- ZrCuIn (P63mc): WC density of states within about 0.2 eV of the Fermi energy 0.307 states/eV per atom
- CaAlNi4 (No. 216): PET-OMat-S (machine-learned potential) polycrystalline P-wave velocity 5.426 km s⁻¹, speed of sound (shear waves, polycrystal) 2.651 km s⁻¹, elastic Debye temperature θ_D 370.4 K
- CaIn3 (Pm-3m): DFT (LDA) lowest zone-center optical phonon frequency (negative if imaginary) 75.87 cm^-1
- MgZn4Se5 (No. 119), -4.5% biaxial strain in the (001) plane: DFT-PBEsol average volume per atom 22.1 A^3/atom
- AlB3SbAs3 (Pm): DFT-r2SCAN (remark: without LO-TO splitting) highest phonon wavenumber at q = 0 (without LO–TO splitting) 653 cm^-1
- α-As2Te3, +2% biaxial strain in the (001) plane: rVV10 average volume per atom 31.1 A^3/atom; vs experiment: unstrained As2Te3 (C2/m): volume 28.45 Å³/atom (diffraction)
- A15 Mo3Ge (Pm-3n): DFT (LDA) average volume per atom 14.5 A^3/atom
- InAl3N3As (R3m), -0.75% biaxial strain in the (0001) plane: DFT-r2SCAN density of states within about 0.2 eV of the Fermi energy 0.130 states/eV per atom, strain energy per atom 1.167 meV atom⁻¹, average in-plane stress (σ_xx + σ_yy)/2 (tensile > 0) -1.690 GPa
- HfV3S3Se5 (No. 156): DFT (LDA) density of states within about 0.4 eV of the Fermi energy 0.682 states/eV per atom, near-E_F spin polarization 54.19 %, maximum site-projected spin moment 1.135 Bohr magnetons
- Ge3Si7 (No. 160), -0.75% biaxial strain in the (0001) plane: DFT-HSE06 cell parameter a 3.865 Å, c 47.81 Å, mass density 3.338 g/cc, nearest-neighbor distance averaged over all atoms 2.361 Å, minimum first-shell distance around Si 2.346 Å, distance from Si to its farthest first-shell neighbor 2.405 Å
- LaAuS2 (No. 12): DFT (LDA) average volume per atom 25.9 A^3/atom
- CF4 phase II, at 1 GPa: HSE06+D3 nearest-neighbor distance averaged over all atoms 1.324 Å, minimum first-shell distance around F 1.324 Å, distance from F to its farthest first-shell neighbor 1.325 Å
- HfNb2Ni6Ga3 (No. 71): DFT-r2SCAN average volume per atom 13.3 A^3/atom
- Hg2As3P (Pc): DFT-HSE06 effective mass of electrons 0.20 m0
- ramsdellite TiO2, -1.2% biaxial strain in the (100) plane: DFT-HSE06 computed min. direct gap 4.314 eV, strain energy per atom 2.619 meV atom⁻¹, average in-plane stress (σ_xx + σ_yy)/2 (tensile > 0) -3.102 GPa; vs experiment: unstrained TiO2 (anatase, I41/amd): smallest direct gap 3.5 eV
- Li2YAlSeS3 (No. 6): M06-HF computed min. direct gap 7.277 eV
- YInO3 (Pnma), +3% biaxial strain in the (001) plane: DFT-r2SCAN lowest zone-center optical phonon frequency (negative if imaginary) 75.23 cm^-1
- NaAg4Cl5 (I4/mmm), +1.5% uniaxial strain along [001], other dimensions held: rev-vdW-DF2 computed min. direct gap 2.312 eV
- TaNbV3 (No. 8): DFT-PBEsol density of states within about 0.2 eV of the Fermi energy 1.533 states/eV per atom
- AgCu5 (No. 123): DFT (LDA) density of states within about 0.2 eV of the Fermi energy 0.289 states/eV per atom
- Y4S4TeSe (No. 12): r2SCANh+SOC computed energy band gap 2.65 eV
- MgInBr2Cl (No. 123), +3% uniaxial strain along [110], other dimensions held: DFT (LDA) (remark: without LO-TO splitting) highest phonon wavenumber at q = 0 (without LO–TO splitting) 366 cm^-1
- GaAlSb2 (No. 156), +2% uniaxial strain along [0001], other dimensions held: DFT-PBEsol strain energy per atom 3.486 meV atom⁻¹, longitudinal stress in uniaxial tension (+) or compression (−) 2.159 GPa
- Pd3Au (No. 65): DFT-HSE06 average volume per atom 15.6 A^3/atom